Within rVV10, Ge3Sc2Se2Te4 [R3m] is found to have an average volume per atom of 28.1 Å³ per atom.

Ni4MnGe3 [Im-3m] was studied in r2SCAN+rVV10 (remark: not the ground state), where its average volume per atom equals 12.1 Å³ per atom.

divanadium carbide [P-31m] was studied in HSE06, where its average volume per atom equals 10.6 Å³ per atom. Experiment gives V2C (Pbcn) a volume of 10.99 Å³/atom (diffraction).

Within r2SCAN+SOC, RuPt2RhAl2 [P-4m2] is found to have an average volume per atom of 16.8 Å³ per atom.

Ta2NbC2N [Cm] was studied in HISS, where its average volume per atom equals 11.0 Å³ per atom.

Within r2SCAN, Ca4Zn2SbAsBi2 [Cm] is found to have an average volume per atom of 27.6 Å³ per atom.

Within HSE06, TiNb2Pt [Ama2] is found to have an average volume per atom of 16.6 Å³ per atom.

Within PET-MAD-S 1.6 (machine-learned potential), In5GaAs3Bi3 [P3m1] is found to have an average volume per atom of 32.2 Å³ per atom.

Within HSE06, HgSe [P3221] (-0.75% uniaxial strain along [1-100]) is found to have an average volume per atom of 29.3 Å³ per atom. When unstrained HgSe (F-43m) is measured, the volume is 27.98 Å³/atom (diffraction).

Within PBEsol, Zr4ZnSn [I422] is found to have an average volume per atom of 20.9 Å³ per atom.

Within r2SCAN+rVV10, Ni2GeS4 [I-42m] is found to have an average volume per atom of 18.0 Å³ per atom.

InGeGaTe3 [P3m1] was studied in SevenNet-0 (machine-learned potential), where its average volume per atom equals 29.4 Å³ per atom.

Ag3CuIn2 [Pm] was studied in vdW-DF3-opt1, where its average volume per atom equals 17.6 Å³ per atom.

Within PET-OMat-S (machine-learned potential), TaPd2 [Immm] (-1.5% axial strain in the [001] direction) is found to have an average volume per atom of 15.8 Å³ per atom. When unstrained TaPd2 (Immm) is measured, the volume is 15.36 Å³/atom (diffraction).

FePtAl2 [P4/mmm] was studied in r2SCAN, where its average volume per atom equals 12.8 Å³ per atom.

cesium hexachloroantimonate(V) [R-3] (-1.2% (0001) biaxial strain) was studied in LDA, where its average volume per atom equals 26.1 Å³ per atom.